compound	symmetry	system	theory	remark	result	expt.
Li2Mg2AsP	P-4m2	-	MS2	doubtful: it includes the strain energy of another functional's geometry	E_mix (ref. LiMgP and LiMgAs, both F-43m) 3.881 meV/atom	-
NbWO4	P-421m	-	WC	-	DOS within ~0.4 eV of EF 0.383 states/eV per atom	-
Ba3C	P63/mcm	-	MACE-MPA-0 (machine-learned potential)	-	elastic constant C11 19.46 GPa; elastic constant C12 6.79 GPa; elastic constant C13 0.56 GPa; elastic constant C33 44.75 GPa; elastic constant C44 -0.58 GPa	-
HgZn2Se3	Imm2	-	PET-OMAD-S (machine-learned potential)	-	enthalpy of formation -0.5 eV atom⁻¹	-
Ba2Bi3	Immm	(010)-oriented surface, film thickness 7.8 Å	revPBE+D3(BJ)	-	DOS within ~0.2 eV of EF 0.967 states/eV per atom	-
W2GeSi3	Cmmm	(010) surface, 11.9 Å film	PET-OMAD-S (machine-learned potential)	-	surface formation energy 2.2 J/m2	-
HfTi2C3	P-3m1	Sc substituting for Hf (ScHf), 1 out of 4	TPSS	doubtful: it includes the strain energy of another functional's geometry	substitutional energy 1.1 eV	-
YLuZn17	R3m	-	LAK	doubtful: it includes the strain energy of another functional's geometry	enthalpy of formation -0.2 eV atom⁻¹	-
In4P2AsSb	R3m	Sn substituting for In (SnIn) (next to 3 P and 1 Sb), 6.25% Sn doping	DFT (PBE)	-	lattice parameter along the a axis 4.393 Å; c 42.89 Å; avg. dopant–NN distance (4 neighbors) 2.723 Å; ΔV_atom/V_atom 0.816 %	-
carbon	R-3m	2D slab, 2L	rVV10	doubtful	vacuum work function 4.3 eV	C (P63/mmc): work function 4.8 eV (film, 7 layers, Kelvin probe force microscopy in ultra-high vacuum)
molybdenum phosphide	P63/mmc	neutral antisite P on the Mo sublattice (PMo) (site 2 of 2), 32 atoms/cell	DFT (PBEsol)	-	DOS within ~0.4 eV of EF 0.426 states/eV per atom	-
Sn5S7Se3	Cm	2D slab, 1-layer	PBE+D3(BJ)	-	harmonic average of the effective mass of holes over crystal directions 0.404 m_0	-